Simulation summary

A 2D form of In2ScSbSe2Te4 (on the lattice of Bi2ScSbSe2Te4) was studied in DFT-PBEsol, where its theoretical smallest direct gap equals 0.475 eV. Within DFT-PBE, NaGeNO (Pca21) (+1.5% shear strain between [001] and [010]) (remark: doubtful) is found to have a hole mass (harmonic mean over directions) of 3.073 m_e. Within PET-OMat-S (machine-learned potential), NbMoIrAg intermetallic (Pmm2) (remark: without LO-TO splitting) is found to have a top optical phonon of 235 cm⁻¹. FeTe2 (P-3m1) was studied in DFT-PBE, where its net moment equals 0.4 μB per atom. Within DFT-PBEsol, zinc-blende germanium carbide (-0.75% biaxial strain in the (110) plane) is found to have a density of 5.988 g/cm³, a mean distance to the nearest neighbour of 1.964 Å, a shortest distance from Ge to its first shell of neighbours of 1.964 Å, a longest distance from Ge to its first shell of neighbours of 1.972 Å and a strain normal to the (110) plane of 0.268 %. Mg3Zn5O8 (magnesium zinc oxide) (Pm) (+1.5% shear strain between [001] and [010]) was studied in PET-OMat-S (machine-learned potential), where its energy relative to the unstrained cell equals 0.405 meV/atom and its shear stress equals 0.689 GPa. Within hybrid DFT (HSE06), HgZn2Sn3P6 (P-4m2) (-1.5% biaxial strain in the (001) plane) is found to have a theoretical band gap of 0.8 eV. CaZn2Cu3 intermetallic (Cmmm) was studied in SCAN, where its theoretical band gap equals 0.0 eV. Within DFT-PBEsol, CsW2O6 (Fd-3m) (+1% biaxial strain in the (001) plane) is found to have an energy relative to the unstrained cell of 2.181 meV/atom and a mean in-plane stress, positive in tension of 2.419 GPa. LiFeF3 (Cmc21) (-1.2% biaxial strain in the (001) plane) was studied in DFT-PBEsol, where its largest spin moment on one atom equals 3.495 μB. Within DFT-PBEsol, Cs2MnTe2 (cesium manganese telluride) (Ibam) is found to have a volume of 42 Å³ per atom. As measured, Cs2MnTe2 (Ibam) has a volume of 43.20 Å³/atom (diffraction). Within vdW-DF-cx, TiO2 (titania) (P42/nmc) is found to have a volume of 10 Å³ per atom. Experimentally, TiO2 (P42/mnm) has a volume of 10.39 Å³/atom (300 K, diffraction). SiS2 (silicon disulfide) (P6222) was studied in DFT-PBEsol, where its hole mass (harmonic mean over directions) equals 0.945 m_e. Within DFT (r2SCAN), Sc3AlGe (scandium aluminum germanide) (Pm-3m) is found to have a shear modulus (Hill average) of 43.51 GPa, a Young's modulus (Hill average) of 106.5 GPa, an elastic constant C11 of 178.2 GPa, an elastic constant C12 of 7.09 GPa, an elastic constant C44 of 26.67 GPa and a Poisson's ratio (Hill average) of 0.223. Within MACE-MPA-0 (machine-learned potential), KLaTi2O6 (potassium lanthanum titanium oxide) (Fm-3m) is found to have a volume of 12 Å³ per atom. Within optB86b-vdW, galena (lead(II) sulfide) (Fm-3m) (-0.75% biaxial strain in the (001) plane) is found to have a theoretical smallest direct gap of 0.348 eV. In experiments on unstrained PbS (rocksalt, Fm-3m), the smallest direct gap is 0.41 eV (300 K, direct).